[r2SCAN] Al₅Os₄ (I4/mmm): formation energy = -0.50 eV/atom
[r2SCAN] HgBaO₂ (R-3m): formation energy = -1.78 eV/atom
[r2SCAN] BeLi₄N₂ (P6₃/mmc): formation energy = -0.68 eV/atom
[r²SCAN+U] Fe₅O₄H₄F₆ (P-1): formation energy = -1.86 eV/atom
[r2SCAN] V₂FeSe₄ (Cmmm): formation energy = -0.68 eV/atom
[r²SCAN+rVV10] Pd₂SeCl₂ (Imm2): formation energy = -0.47 eV/atom
[r²SCAN+rVV10] MnMgTe₂ (P-3m1): formation energy = -0.76 eV/atom
[r²SCAN+rVV10] SnHgAg₂S₄ (I-42m): formation energy = -0.29 eV/atom
[r²SCAN+rVV10] Ni₂EuP₄ (Fddd): formation energy = -0.78 eV/atom
[PBE] LiSi (lithium monosilicide) (I4₁/a): formation energy = -0.20 eV/atom [experiment: formation enthalpy -37 kJ/mol (at 298 K, from hydrogen sorption equilibria)]
[r2SCAN] W₅Ta₂C₂ (I4/mmm): formation energy = -0.25 eV/atom
[r²SCAN+rVV10] Ag2HgS2 (P21/c): formation energy = -0.11 eV/atom